First-principles data

PBEsol run on SnZrTi2O8 (Pmm2, No. 25) finished: theoretical electronic band gap = 2.34 eV
PBE+D3(BJ) run on HfS2 (Pa-3) finished: cell volume per atom = 20.3 Å³ per atom
LAK run on cubic double perovskite Sr2GaTaO6 finished: theoretical electronic band gap = 4.64 eV
rev-vdW-DF2 run on SnSi2 (I-4m2, No. 119) finished: theoretical direct band gap = 0.325 eV
PBE0@PBE run on ordered Hf0.75Zr0.25O2 (P-4m2, No. 115), +0.8% (100) biaxial strain finished: theoretical direct band gap = 7.070 eV
PET-OMAD-S+D3(BJ) (machine-learned potential) run on ZrTiN2I2 (Pmm2), -2.4% uniaxial strain along [100] finished: cell volume per atom = 20.5 Å³ per atom
LDA run on SnPbSe2 (P4/nmm) (remark: without LO-TO splitting) finished: highest Γ-point phonon frequency = 133 1/cm
r²SCAN run on RbAuSe (Cmcm, No. 63), +0.8% (100) biaxial strain finished: orientationally averaged effective hole mass (harmonic average) = 0.812 m_e
PBEsol run on YF3 (Pm-3m, No. 221) finished: cell volume per atom = 20.3 Å³ per atom [lab value: YF3 (Pnma): volume = 11.95 Å³/atom (diffraction)]
HSE06 run on cubic PbTiO3 (Pm-3m) finished: theoretical direct band gap = 2.732 eV
PET-OMAD-S (machine-learned potential) run on AlBP2 (P-4m2) (remark: without LO-TO splitting) finished: highest Γ-point phonon frequency = 657 1/cm
r²SCAN run on Cs2Sn2Cl3Br3 (Pmm2, No. 25), -2.4% (001) biaxial strain finished: effective mass of electrons = 0.20 m_e
SevenNet-l3i5 (machine-learned potential) run on TiNbO4 (Pmn21, No. 31) finished: cell volume per atom = 11.5 Å³ per atom
PBE run on HfTiV2O8 (C222, No. 21), ε_biax = -1.5% in the (010) plane, all other strains zero finished: magnetic moment = 0.17 μB per atom
PBE run on MgInAlO4 (R3m, No. 160), at 1.5 GPa finished: static dielectric constant κ = 9.1
PET-MAD-S 1.6 (machine-learned potential) run on NaCuSe (P4/nmm, No. 129), +2.4% [110] uniaxial strain, lateral dimensions fixed (remark: without LO-TO splitting) finished: highest Γ-point phonon frequency = 184 1/cm